{"formula": "Zn2AlV2", "sg": "P1, No. 1", "xc": "HSE06", "theoretical band gap [eV]": 0.00}
{"formula": "N2O", "sg": "Pnma", "case": "at 2 GPa", "xc": "HSE06+D3", "theoretical E_g (direct) [eV]": 7.564}
{"formula": "Au2NaKSe2", "sg": "Amm2, No. 38", "xc": "HSE06", "theoretical band gap [eV]": 2.53}
{"formula": "wurtzite zinc telluride", "sg": "P63mc, No. 186", "case": "biaxially strained by +3% in the (11-20) plane", "xc": "HSE06", "atomic volume [Å^3/atom]": 30.2, "observed": "unstrained ZnTe (P63mc): volume = 27.59 Å³/atom (diffraction)"}
{"formula": "lithium hydride (LiH)", "sg": "R3m, No. 160", "case": "biaxially strained by -1.5% in the (0001) plane", "xc": "r2SCAN", "remark": "without LO-TO splitting", "ω_max(Γ) [cm-1]": 1183, "observed": "unstrained LiH (Fm-3m): highest zone-centre phonon = 592.4 cm⁻¹"}
{"formula": "HgCd2S2Te", "sg": "Imm2, No. 44", "case": "biaxially strained by +1.5% in the (010) plane", "xc": "r2SCAN", "wavenumber of the lowest-lying optical phonon at the Brillouin zone centre (negative if imaginary) [cm-1]": 27.63}
{"formula": "SnAu2BeS4", "sg": "I-4, No. 82", "case": "in the unit cell of BeAg2SnS4", "xc": "B1WC", "theoretical band gap [eV]": 0.90}
{"formula": "PbLiCl3", "sg": "Pm, No. 6", "xc": "SevenNet-0 (machine-learned potential)", "wavenumber of the lowest-lying optical phonon at the Brillouin zone centre (negative if imaginary) [cm-1]": 51.53}
{"formula": "Sn2HgPbSe4", "sg": "Pmmm, No. 47", "xc": "r2SCAN", "ρ [g/cm^3]": 7.439, "avg. NN distance r_NN [angstrom]": 2.948, "a [angstrom]": 4.217, "b lattice parameter [angstrom]": 6.035, "lattice constant c [angstrom]": 8.431, "mean distance between the mercury site and the 6 closest atoms [angstrom]": 2.939}
{"formula": "TlNaSeTe", "sg": "I212121, No. 24", "xc": "r2SCAN", "remark": "without LO-TO splitting", "ω_max(Γ) [cm-1]": 184}
{"formula": "Sn2ZnMnO6", "sg": "R3, No. 146", "xc": "rigid-ion Morse (force field)", "atomic volume [Å^3/atom]": 11.7}
{"formula": "HfNa2SeO6", "sg": "R-3, No. 148", "case": "in the unit cell of Na2HfTeO6", "xc": "r2SCAN", "wavenumber of the lowest-lying optical phonon at the Brillouin zone centre (negative if imaginary) [cm-1]": 57.00}